{"compound": "lithium magnesium aluminum hydride LiMgAlH₆", "space_group": "P-42₁m", "method": "r²SCAN", "formation energy per atom [eV/atom]": -0.23, "lab value": "LiMgAlH6 (P321): formation enthalpy -186.4 kJ/mol"}
{"compound": "P-AuBr", "method": "r2SCAN+D4", "formation energy per atom [eV/atom]": -0.13, "lab value": "formation enthalpy -14 kJ/mol, or -0.07255 eV/atom (powder, 298.15 K, evaluated thermochemical table)"}